Computed values

tetragonal NbCo5Al4 intermetallic [#123] by r2SCAN meta-GGA → electronic DOS in a window of about ±0.4 eV centered on the Fermi energy 0.418 states/eV per atom
Ca4ZnCu5Al2 [Amm2] by r2SCAN meta-GGA → electronic DOS in a window of about ±0.4 eV centered on the Fermi energy 0.443 states/eV per atom, Voigt–Reuss–Hill shear modulus 37.75 GPa, Young's modulus (Voigt–Reuss–Hill average) 94.88 GPa, ΔE_mix vs. P63/mmc Ca2Zn3Al and P63/mmc Ca2Cu3Al -3.496 meV/atom, Poisson's ratio ν_H in the Hill approximation 0.257, v_L (polycrystal) 5.055 km/s
L12 Fe3Ge by r2SCAN-L → electronic DOS in a window of about ±0.4 eV centered on the Fermi energy 0.687 states/eV per atom, spin polarisation near the Fermi level -23.04 %, largest local spin magnetic moment μ_spin 2.382 μ_B [experimental value: ordered moment = 2.2 μB (for Fe, magnetization and Mossbauer spectroscopy)]
Sc2Zn3In3 [Pmmm], Nb substituting for Sc, 1 in 8 by r2SCAN+SOC → electronic DOS in a window of about ±0.4 eV centered on the Fermi energy 0.391 states/eV per atom
orthorhombic TaSc4PN4 [#71] by r2SCAN meta-GGA → electronic DOS in a window of about ±0.4 eV centered on the Fermi energy 0.201 states/eV per atom, ΔE_mix vs. Immm Sc4TaN5 and Immm Sc4TaP5 182.3 meV/atom
orthorhombic BaPdAgSn2 intermetallic [#67], Au_Pd center, 1 in 6 by r2SCAN meta-GGA → electronic DOS in a window of about ±0.4 eV centered on the Fermi energy 0.474 states/eV per atom
triclinic hafnium tantalum carbide (Hf3Ta4C7) [#1], V_C^{×} center (site 5 of 7), 42-atom cell by r2SCAN+D3(BJ)-ATM → electronic DOS in a window of about ±0.4 eV centered on the Fermi energy 0.253 states/eV per atom
cubic VPt3 intermetallic [#221], Hf_V center, 1 in 8 by r2SCAN meta-GGA → electronic DOS in a window of about ±0.4 eV centered on the Fermi energy 0.811 states/eV per atom, spin polarisation near the Fermi level 53.04 %, total magnetization of the cell 9.996 μ_B, largest local spin magnetic moment μ_spin 1.814 μ_B
monoclinic Pd2AuAgSn4 intermetallic [#10], V_Pd^{×} center (next to 2 Ag and 6 Sn), 32-atom cell by HSE06 hybrid DFT → electronic DOS in a window of about ±0.4 eV centered on the Fermi energy 0.323 states/eV per atom
tetragonal ordered Hf2Sn0.5Ge0.5 [#124], H_i^{×} center, 24-atom cell by DFT (PBEsol) → electronic DOS in a window of about ±0.4 eV centered on the Fermi energy 0.430 states/eV per atom
δ-Al3Pd2 [#164], Ga_Pd center, 1 in 12 by r2SCAN+SOC → electronic DOS in a window of about ±0.4 eV centered on the Fermi energy 0.205 states/eV per atom
hexagonal Sc3PdGa5 intermetallic [#189], Pb_Ga center (12-fold site), 10% Pb by HSE06 hybrid DFT → electronic DOS in a window of about ±0.4 eV centered on the Fermi energy 0.271 states/eV per atom
LaAuN [P4/nmm], neutral Au vacancy, 24-atom cell by AM05 → electronic DOS in a window of about ±0.4 eV centered on the Fermi energy 0.248 states/eV per atom
tetragonal lanthanum rhodium palladium boride (La2Rh2Pd4B) [#123], V_Pd^{×} center (13-fold site), 36-atom cell by HISS → electronic DOS in a window of about ±0.4 eV centered on the Fermi energy 0.155 states/eV per atom
cubic FeGe by r2SCAN meta-GGA → electronic DOS in a window of about ±0.4 eV centered on the Fermi energy 0.631 states/eV per atom, spin polarisation near the Fermi level -44.65 %, largest local spin magnetic moment μ_spin 2.272 μ_B [experimental value: ordered moment = 1 μB (for Fe)]
Pt5AgSi [P4/mmm] by HSE06 hybrid DFT → electronic DOS in a window of about ±0.4 eV centered on the Fermi energy 0.540 states/eV per atom